Computed values

Calculations on In3Te4 (space group R-3m) (+1% biaxial strain in the (0001) plane) with SCAN+rVV10 yield a density of states within about 0.2 eV of the Fermi level of 0.214 states/eV per atom, an energy relative to the unstrained cell of 1.383 meV/atom and a mean in-plane stress, positive in tension of 0.827 GPa. With DFT (r2SCAN), we obtain for Pt2CaBP (space group I4mm, no. 107) (at the lattice parameters of CaCo2BP) a density of states within about 0.2 eV of the Fermi level of 0.295 states/eV per atom, a Drude plasma energy (mean over directions) of 4.972 eV, a Drude plasma energy (in the basal plane) of 4.020 eV, a Drude plasma energy (along c) of 6.468 eV, a resistivity times mean free path, ρλ (mean over directions) of 13.47 10⁻¹⁶ Ω m² and a resistivity times mean free path, ρλ (in the basal plane) of 18.60 10⁻¹⁶ Ω m². With r2SCAN+D3(BJ), we obtain for HfSeTe (space group P3m1, no. 156) (at 6 GPa) a density of states within about 0.2 eV of the Fermi level of 0.217 states/eV per atom. Calculations on In3P2As (space group P-3m1, no. 164) (-1% uniaxial deformation along [0001]) with MS-B86bl yield a density of states within about 0.2 eV of the Fermi level of 0.455 states/eV per atom. Calculations on CoRhReSi (space group F-43m, no. 216) with DFT-PBEsol yield a density of states within about 0.2 eV of the Fermi level of 1.470 states/eV per atom, a mean Fermi velocity of 2.086 10⁵ m/s, a spin polarisation near the Fermi level of -38.21 % and a largest spin moment on one atom of 1.052 μB. Calculations on Al4Zr5Y (space group P4/mmm, no. 123) with PBEsol+SOC (remark: doubtful: the average over energy may be far from the value at the Fermi level itself, and can even change the other way) yield a density of states within about 0.2 eV of the Fermi level of 0.918 states/eV per atom. With r2SCAN+rVV10, we obtain for SnAl4Pt (space group P4/mmm, no. 123) (at the lattice parameters of PtAl4Ge) a density of states within about 0.2 eV of the Fermi level of 0.190 states/eV per atom. With DFT (r2SCAN), we obtain for AlTi4AsN2 (space group P-6m2, no. 187) a density of states within about 0.2 eV of the Fermi level of 0.433 states/eV per atom. With TM, we obtain for NbTa2AsP2 (space group Amm2, no. 38) (-1% uniaxial deformation along [001]) a density of states within about 0.2 eV of the Fermi level of 0.157 states/eV per atom, an energy relative to the unstrained cell of 1.171 meV/atom and a uniaxial stress, positive in tension of -2.169 GPa. As measured, AlFe (Pm-3m) at ambient pressure has an ordered moment of 0 μB (for Fe). With DFT-PBEsol, we obtain for AlFe (space group Imma, no. 74) (at 4 GPa) a density of states within about 0.2 eV of the Fermi level of 0.811 states/eV per atom, a mean Fermi velocity of 1.748 10⁵ m/s and a largest spin moment on one atom of 0.000 μB. With PBEsol+SOC, we obtain for Cu3Au-type SnPt3 ((001) in-plane biaxial strain of +2%) a density of states within about 0.2 eV of the Fermi level of 0.313 states/eV per atom and a mean Fermi velocity of 2.611 10⁵ m/s. Calculations on HfPdSi (space group C2/m) with DFT (LDA) yield a density of states within about 0.2 eV of the Fermi level of 0.385 states/eV per atom. With r2SCAN+D3(BJ), we obtain for TiHfSe2Te2 (space group P-3m1, no. 164) ([11-20] axis strained by +1.5%, remaining dimensions unchanged) a density of states within about 0.2 eV of the Fermi level of 0.407 states/eV per atom, an energy relative to the unstrained cell of 1.805 meV/atom and a uniaxial stress, positive in tension of 1.477 GPa. Calculations on ZrScLa2P4 (space group P2/m, no. 10) (at the lattice parameters of Y2ScZrP4) with DFT (r2SCAN) yield a density of states within about 0.2 eV of the Fermi level of 0.217 states/eV per atom. Calculations on MgHfPtZn (space group F-43m) (-1.5% biaxial strain in the (001) plane) with optB86b-vdW yield a density of states within about 0.2 eV of the Fermi level of 0.450 states/eV per atom, a mean Fermi velocity of 4.250 10⁵ m/s, an energy relative to the unstrained cell of 2.134 meV/atom and a mean in-plane stress, positive in tension of -1.432 GPa. With DFT-PBEsol, we obtain for Ni2Al (space group I4/mmm, no. 139) a density of states within about 0.2 eV of the Fermi level of 0.637 states/eV per atom and a mean Fermi velocity of 3.765 10⁵ m/s. Calculations on W5Ta3 (space group Pmm2, no. 25) with AM05 yield a density of states within about 0.2 eV of the Fermi level of 0.776 states/eV per atom. With WC, we obtain for ScSi (space group Pnma) a density of states within about 0.2 eV of the Fermi level of 0.514 states/eV per atom. With DFT (r2SCAN), we obtain for Ti4Mg3 (space group P6/mmm) (on the lattice of Ti4Al3) a density of states within about 0.2 eV of the Fermi level of 1.279 states/eV per atom. With rMS-RPBEl, we obtain for Mo5W2Ta (space group I4/mmm, no. 139) a density of states within about 0.2 eV of the Fermi level of 0.473 states/eV per atom. Calculations on W4ZrSc (space group F-43m, no. 216) with HISS yield a density of states within about 0.2 eV of the Fermi level of 0.637 states/eV per atom. With GFN1-xTB (tight binding), we obtain for Ge6SiC (space group P3m1, no. 156) ((0001) in-plane biaxial strain of -1.5%) a density of states within about 0.2 eV of the Fermi level of 0.129 states/eV per atom, an energy relative to the unstrained cell of 5.134 meV/atom and a mean in-plane stress, positive in tension of -2.587 GPa. With hybrid DFT (HSE06), we obtain for Al2In3Ta3 (space group P-62m, no. 189) a density of states within about 0.2 eV of the Fermi level of 0.348 states/eV per atom, a shear modulus (Hill average) of 49.89 GPa, a Young's modulus (Hill average) of 132.8 GPa, an elastic constant C11 of 158.5 GPa, an elastic constant C12 of 109.3 GPa and an elastic constant C13 of 101.8 GPa. Calculations on AlLaGe (space group P6/mmm, no. 191) with BLYP yield a density of states within about 0.2 eV of the Fermi level of 0.350 states/eV per atom. With PBEsol+SOC, we obtain for AlCo3Ge2 (space group P6/mmm) (on the lattice of SnCo3Ge2) a density of states within about 0.2 eV of the Fermi level of 0.775 states/eV per atom, a largest spin moment on one atom of 0.063 μB and a largest orbital moment on one atom, in size of 0.007 μB. With DFT (r2SCAN), we obtain for CuGaW2O6 (space group R3) a density of states within about 0.2 eV of the Fermi level of 0.519 states/eV per atom. With hybrid DFT (HSE06), we obtain for InSrB2O6 (space group R-3, no. 148) a density of states within about 0.2 eV of the Fermi level of 0.467 states/eV per atom. Calculations on Mo3V3Si2 (space group R32, no. 155) with hybrid DFT (HSE06) yield a density of states within about 0.2 eV of the Fermi level of 0.281 states/eV per atom. Calculations on Na3ZnF6 (space group R3) with DFT-PBEsol (remark: doubtful: the average over energy may be far from the value at the Fermi level itself, and can even change the other way) yield a density of states within about 0.2 eV of the Fermi level of 1.020 states/eV per atom. With hybrid DFT (HSE06), we obtain for Al3Pt (space group Pm-3m, no. 221) a density of states within about 0.2 eV of the Fermi level of 0.359 states/eV per atom and a mean Fermi velocity of 7.956 10⁵ m/s. Calculations on Ni2ScSi2 (space group I4/mmm, no. 139) with SCAN yield a density of states within about 0.2 eV of the Fermi level of 0.646 states/eV per atom. Calculations on LiAuNb (space group Cmme, no. 67) (at the lattice parameters of NbAuAg) with DFT-PBEsol yield a density of states within about 0.2 eV of the Fermi level of 0.454 states/eV per atom.